Experimentally, SnSe2 (P-3m1) has a smallest direct gap of 1.62 eV (optical measurement). 1T-SnSe2 was studied in LDA+SOC (remark: doubtful: the gap is so narrow that the bands may be crossed or inverted), where its calculated direct gap E_g,dir equals 0.611 eV.

Within DFT (LDA), lithium gold fluoride (Li2AuF5) (Cmcm) (remark: doubtful: it relaxed to a cell whose proportions differ from the given one's by over 8%) is found to have a conduction-band effective mass of 2.10 m_0.